DFT results

PBE+D3(BJ) predicts that VWMo2S8 in P-6m2 (at the lattice parameters of TaWMo2S8) has a mean nearest-neighbour distance of 2.399 Å and an avg. NN distance at the V site (6 neighbors) of 2.361 Å.

LDA gives beryllium chloride (BeCl2) in Ibam (at the lattice parameters of BeBr2) a mh* (harmonic average over directions) of 3.679 m₀.

HSE06@PBE predicts that GeSiO4 in Imm2 (at p = 7.5 GPa) has a calculated lowest direct bandgap of 6.261 eV.

r2SCAN gives GeSi2O6 in C2 (under biaxial strain of +1.5% in the (100) plane) (remark: doubtful) a mh* (harmonic average over directions) of 3.735 m₀.

SevenNet-0 (machine-learned potential) gives Li2NaAs in Fm-3m (remark: without LO-TO splitting) a maximum zone-center phonon frequency (no LO-TO splitting) of 294 cm⁻¹.

LDA predicts that Co2RhNiP2 in P-62m has a maximum atom-resolved spin moment of 0.085 μ_B.

PBEsol predicts that La2PtSnO6 in R-3 has a mass density of 8.401 g cm⁻³, a mean nearest-neighbour distance of 2.151 Å, a lattice parameter a of 5.941 Å, a cell parameter along the c axis of 13.34 Å and an avg. NN distance at the Sn site (6 neighbors) of 2.086 Å.

Tersoff (force field) gives wurtzite zinc oxide (+1.6% strain applied along the [1-100] axis) a V/N of 11.8 Å^3/atom. Experiment gives unstrained ZnO (P63mc) a volume of 11.90 Å³/atom (293 K, diffraction).

RPBE predicts that Ti2CdN2 in P4mm has a formation energy per atom of -0.72 eV/atom.

PBEsol gives Fe2Co3Ag3 in P4mm (+1.5% uniaxial strain along [001], other dimensions held) (remark: doubtful) a spin polarisation in the vicinity of the Fermi level of -51.19 %.

PBEsol gives MgPb in Pmma (+3% (001) biaxial strain, out-of-plane dimension fixed) (remark: without LO-TO splitting) a maximum zone-center phonon frequency (no LO-TO splitting) of 155 cm⁻¹.

GLLB-SC gives indium(III) oxide (In2O3) in Fdd2 (remark: doubtful) a mh* (harmonic average over directions) of 1.433 m₀.

PBE gives FeNi2Nb4As8 in P-4m2 a V/N of 16.3 Å^3/atom.

HSE06@PBE gives BaHg2SnSe4 in I222 (remark: doubtful: the step to a band edge, which was taken from another method's bands, may not hold here) a calculated band gap Eg of 0.50 eV.

PBEsol gives Ni2HgGe in Fm-3m a V/N of 13.8 Å^3/atom.

PBE predicts that MgCdCo4O6 in P3m1 has a maximum atom-resolved spin moment of 2.538 μ_B.

PBE+U gives CsZnVF6 in Imma a magnetic moment per atom of 0.22 Bohr magnetons per atom.

LDA gives HfNb3 in P-6m2 a lowest optical-branch frequency at the BZ center (negative for an imaginary mode) of -93.78 cm⁻¹.

r2SCAN gives BaPbHf2O6 in P4/mmm (+3.6% shear strain between [100] and [001]) a me* of 0.83 m₀.

LDA predicts that Pb2FeN2 in I4/mmm has an average DOS within approximately ±0.2 eV of the Fermi level of 0.657 states/eV per atom, a spin polarisation in the vicinity of the Fermi level of -25.83 % and a maximum atom-resolved spin moment of 2.735 μ_B.

MACE-MPA-0 (machine-learned potential) gives CuZn4 in C2/m a V/N of 14.0 Å^3/atom.

MS2 predicts that ScTaB4 in Pmmm (remark: doubtful: it includes the strain energy of another functional's geometry) has a formation energy per atom of -0.88 eV/atom.

EAM (force field) predicts that Pt4Au3 in R3m (+3% uniaxial strain along [0001], other dimensions held) has a strain energy of 8.825 meV per atom and a uniaxial normal stress (compression negative) of 4.625 GPa.

PET-OMat-S (machine-learned potential) gives TaNbN2 in Pmma (+0.5% strain applied along the [010] axis) a V/N of 10.9 Å^3/atom.

PBEsol gives MnCoNi6 in P4/mmm (under biaxial strain of -0.8% in the (001) plane) a lattice parameter a of 3.457 Å, a cell parameter along the c axis of 7.069 Å, a mass density of 9.162 g cm⁻³, a mean nearest-neighbour distance of 2.444 Å, a minimum distance from Ni to its nearest neighbors of 2.444 Å and a maximum distance from Ni to its first-shell neighbors of 2.500 Å.

PET-OMat-S (machine-learned potential) predicts that SnSi3 in P-4m2 (+2.25% strain applied along the [110] axis) has a V/N of 24.0 Å^3/atom.

PBE predicts that InGa3SbAs3 in Pmm2 has a mass density of 5.223 g cm⁻³, a mean nearest-neighbour distance of 2.547 Å, a lattice parameter a of 4.209 Å, a b of 8.503 Å, a cell parameter along the c axis of 5.956 Å and an avg. NN distance at the Sb site (4 neighbors) of 2.731 Å.

HSE06@PBE gives K3Li3PAs in R3m (under biaxial strain of -0.8% in the (0001) plane) a calculated band gap Eg of 1.81 eV.

vdW-DF-C09 predicts that FeCo7 in P4/mmm (-1.5% strain applied along the [100] axis) has an average DOS within approximately ±0.2 eV of the Fermi level of 1.163 states/eV per atom, a spin polarisation in the vicinity of the Fermi level of -57.54 % and a maximum atom-resolved spin moment of 2.551 μ_B.

r2SCAN gives CaPt5 in P6/mmm a calculated band gap Eg of 0.00 eV.

LDA gives Sc3BSn in Pm-3m a bulk modulus B0 of 93 GPa.

r2SCAN predicts that lanthanum manganite (LaMnO3) in Pnma has a magnetic moment per atom of 0.80 Bohr magnetons per atom.